First-principles data

According to r²SCAN, hexagonal ZnS has a directionally averaged lattice thermal conductivity κL at room temperature of 38.03 W/(m·K), a phonon thermal conductivity perpendicular to the c-axis at room temperature of 37.71 W/(m·K), a κL along the c axis at room temperature of 38.67 W/(m·K) and an orientation-averaged phonon thermal conductivity at room temperature for isotopically pure material of 42.09 W/(m·K). When ZnS (F-43m) is measured, the thermal conductivity is 27 W/(m K) (300 K). When ZnS (wurtzite, P63mc) is measured, the thermal conductivity is 27 W/(m K) (in the basal plane).

At the PET-OMAD-S (machine-learned potential) level, alpha-rhombohedral B shows a directionally averaged lattice thermal conductivity κL at room temperature of 120.2 W/(m·K), a phonon thermal conductivity perpendicular to the c-axis at room temperature of 105.3 W/(m·K), a κL along the c axis at room temperature of 150.0 W/(m·K) and an orientation-averaged phonon thermal conductivity at room temperature for isotopically pure material of 146.7 W/(m·K). In experiments on B (rhombohedral, R-3m), the thermal conductivity is 27 W/(m K) (298 K). In experiments on B (β-B, R-3m), the thermal conductivity is 27 W/(m K).

At the PET-OMat-S+D3(BJ) (machine-learned potential) level, antiperovskite Mg3NSb shows a directionally averaged lattice thermal conductivity κL at room temperature of 8.505 W/(m·K) and an orientation-averaged phonon thermal conductivity at room temperature for isotopically pure material of 8.751 W/(m·K).

According to PET-OMat-S (machine-learned potential), wurtzite AlP has a directionally averaged lattice thermal conductivity κL at room temperature of 79.75 W/(m·K), a phonon thermal conductivity perpendicular to the c-axis at room temperature of 80.71 W/(m·K), a κL along the c axis at room temperature of 77.82 W/(m·K) and an orientation-averaged phonon thermal conductivity at room temperature for isotopically pure material of 79.75 W/(m·K). In the lab, AlP (F-43m) shows a thermal conductivity of 0.9 W/(cm K) (300 K). In the lab, AlP (zincblende, F-43m) shows a thermal conductivity of 0.9 W/(cm K).

At the PET-OMAD-S (machine-learned potential) level, monoclinic ZrO2 (at 5 gigapascals) shows a directionally averaged lattice thermal conductivity κL at room temperature of 13.05 W/(m·K) and an orientation-averaged phonon thermal conductivity at room temperature for isotopically pure material of 13.22 W/(m·K). Experimentally, ZrO2 (monoclinic, P21/c) at ambient pressure has a thermal conductivity of 7.1 W/(m K) (ceramic, 298 K).

According to GGA-PBEsol, LiBa2AgAs2 (lithium barium silver arsenide) (P-6m2) (remark: doubtful: two programs disagree under PBEsol) has a directionally averaged lattice thermal conductivity κL at room temperature of 2.146 W/(m·K), a phonon thermal conductivity perpendicular to the c-axis at room temperature of 2.457 W/(m·K), a κL along the c axis at room temperature of 1.522 W/(m·K) and an orientation-averaged phonon thermal conductivity at room temperature for isotopically pure material of 2.156 W/(m·K).

At the PET-OMat-S+D3(BJ) (machine-learned potential) level, Ca4O3 (calcium oxide) (P-43m) shows a directionally averaged lattice thermal conductivity κL at room temperature of 18.95 W/(m·K) and an orientation-averaged phonon thermal conductivity at room temperature for isotopically pure material of 19.50 W/(m·K).

At the GGA-PBEsol level, BeCN2 (I-4m2) (under uniaxial strain of +2% in the [001] direction) (remark: doubtful) shows a directionally averaged lattice thermal conductivity κL at room temperature of 65.43 W/(m·K), a κL along the c axis at room temperature of 61.34 W/(m·K) and an orientation-averaged phonon thermal conductivity at room temperature for isotopically pure material of 65.60 W/(m·K).